{"compound": "SnSiGe2", "space_group": "Pmm2", "system": "-3% biaxial strain in the (010) plane", "method": "DFT-r2SCAN", "volume [Å³ per atom]": 23.9}
{"compound": "YSc2AlN4", "space_group": "No. 123", "method": "DFT-PBE", "volume [Å³ per atom]": 11.8}
{"compound": "SnC3O8", "space_group": "No. 5", "method": "SevenNet-l3i5+D3(BJ) (machine-learned potential)", "volume [Å³ per atom]": 9.7}
{"compound": "cobalt disilicide", "space_group": "No. 64", "method": "AM05", "volume [Å³ per atom]": 12.1, "experiment": "CoSi2 (Fm-3m): volume = 12.87 Å³/atom (diffraction)"}
{"compound": "cesium tin(IV) iodide", "space_group": "No. 225", "method": "PW91", "volume [Å³ per atom]": 48.1, "experiment": "volume = 43.67 Å³/atom (293 K, diffraction)"}
{"compound": "AuInI4", "space_group": "No. 164", "method": "DFT (LDA)", "volume [Å³ per atom]": 31.7}
{"compound": "Mo4CoNi", "space_group": "No. 166", "method": "DFT-PBE", "volume [Å³ per atom]": 15.6}
{"compound": "Na5LiSe6", "space_group": "No. 189", "system": "P = 1.5 GPa", "method": "DFT-PBEsol", "volume [Å³ per atom]": 23.1}
{"compound": "LiAg7O4", "space_group": "No. 166", "method": "DFT-r2SCAN", "volume [Å³ per atom]": 17.1}
{"compound": "Ge8SSe4Te3", "space_group": "No. 6", "system": "ε_[010] = +1.5%, uniaxial", "method": "rev-vdW-DF2", "volume [Å³ per atom]": 25.1}
{"compound": "fluorite CdF2", "space_group": "Fm-3m", "system": "at 1.5 GPa", "method": "DFT (LDA)", "volume [Å³ per atom]": 12.2, "experiment": "CdF2 (Fm-3m) at ambient pressure: volume = 13.03 Å³/atom (diffraction)"}
{"compound": "silicon carbide", "space_group": "No. 194", "method": "DFT-PBE", "volume [Å³ per atom]": 8.5, "experiment": "SiC (24-layer polytype, R3m): volume = 10.37 Å³/atom (diffraction)"}